First-principles data

According to LDA, orthorhombic SrSnS3 (No. 63) has an E_form of -1.29 eV atom⁻¹.

At the GGA-PBEsol level, orthorhombic Sr2Fe3O5 (No. 65) (spins ferromagnetic) shows an E_form of -1.79 eV atom⁻¹.

At the DSH level, rhombohedral Mg2Cd2S3Se (No. 160) (on the lattice of Mg2Zn2S3Se) shows an E_onset (α = 10 μm⁻¹) of 5.227 eV, a 589 nm reflectivity of 13.13 %, a refractive index n (λ = 589 nm) of 2.137, an extinction coefficient at 589 nm of 0.000, a refractive index n (λ = 193 nm) of 2.894 and an extinction coefficient at 193 nm of 0.685.

At the HSE06 level, orthorhombic ScBi2Sb (No. 36) (remark: without LO-TO splitting) shows a highest Γ-point phonon frequency of 210 cm^-1.

According to r²SCAN, tetragonal Ir7GeSi6 (No. 123) has an electronic density of states near the Fermi level (within about 0.4 eV) of 0.440 states/eV per atom.

At the HSE06+D3(BJ) level, monoclinic HfPt2Se6 (No. 12) shows a calculated band gap of 1.04 eV.

According to r²SCAN0, rhombohedral Cu2NbVO6 (No. 146) (-4.5% uniaxial strain along [0001], other dimensions held) has a calculated band gap of 2.32 eV.

At the SevenNet-l3i5 (machine-learned potential) level, SrS3 (Aea2) (+2.4% biaxial strain in the (001) plane) (remark: doubtful: it relaxed to a cell whose proportions differ from the given one's by over 8%) shows a ΔE vs. the undeformed cell of 4.080 meV per atom and a mean in-plane stress σ∥ (positive = tensile) of 1.047 GPa.

According to WC, KSrCO3F (P-6m2) has a calculated band gap of 4.35 eV. When KSrCO3F (P-6m2) is measured, the optical gap is 6.36 eV (single crystal, UV transmission cut-off wavelength).

At the PET-OMat-S (machine-learned potential) level, Co3PtCu3 (Imm2) shows a cell volume per atom of 12.1 Å3/atom.

At the PET-MAD-S 1.6 (machine-learned potential) level, tetragonal BeAg2GeS4 (No. 121) shows a B0 of 66 GPa.

According to MACE-MPA-0 (machine-learned potential), tetragonal TaCo6Cu (No. 123) (+2% uniaxial strain along [001]) has a ΔE vs. the undeformed cell of 1.903 meV per atom and a uniaxial stress (tension positive) of 2.890 GPa.

At the GGA-PBEsol level, orthorhombic FeRhIr4 (No. 38) shows a total magnetic moment per atom of 0.39 μB/atom.

At the HLE16 level, orthorhombic Mg2Pb3S3Se2 (No. 44) shows a calculated band gap of 1.57 eV.

At the GGA-PBEsol level, NaAlAs (C2/m) shows a calculated band gap of 0.00 eV.

According to GGA-PBEsol, orthorhombic Fe2PtAu3Ir2 (No. 47) has a cell volume per atom of 14.8 Å3/atom.

According to r²SCAN, rhombohedral Al3B4N6As (No. 160) (+1.6% biaxial strain in the (0001) plane) has a 589 nm reflectivity of 13.26 %, a refractive index n (λ = 589 nm) of 2.144, an extinction coefficient at 589 nm of 0.038, a refractive index n (λ = 193 nm) of 2.917 and an extinction coefficient at 193 nm of 0.969.

At the MACE-MPA-0 (machine-learned potential) level, rhombohedral Al4Ti3O12 (No. 148) shows a cell volume per atom of 9.6 Å3/atom.

According to r²SCAN, monoclinic CoPt2Al4 (No. 12) (remark: doubtful: it includes the strain energy of another functional's geometry) has an E_form of -0.58 eV atom⁻¹.

At the optB88-vdW level, Co3Pt4Cu (P4/mmm) (remark: doubtful: it includes the strain energy of another functional's geometry) shows an E_form of -0.09 eV atom⁻¹.

At the HSE06 level, tetragonal In2Ge2O7 (No. 96) (on the lattice of Y2Ge2O7) shows a calculated smallest direct gap of 3.021 eV. As measured, unstrained In2Ge2O7 (C2/m) has a band gap of 4.43 eV.

At the r²SCAN+D3(BJ) level, tetragonal Mg5Zr4 (No. 139) shows a cell volume per atom of 22.3 Å3/atom.

At the PET-OMat-S (machine-learned potential) level, orthorhombic Pt5Rh2Al7 (No. 65) (remark: without LO-TO splitting) shows a highest Γ-point phonon frequency of 315 cm^-1.

At the rVV10 level, triclinic C34H26 (No. 2) (at 0.5 GPa) shows a d_max from H to its first coordination shell of 1.093 Å and a dilatation ΔV/V of -3.511 %.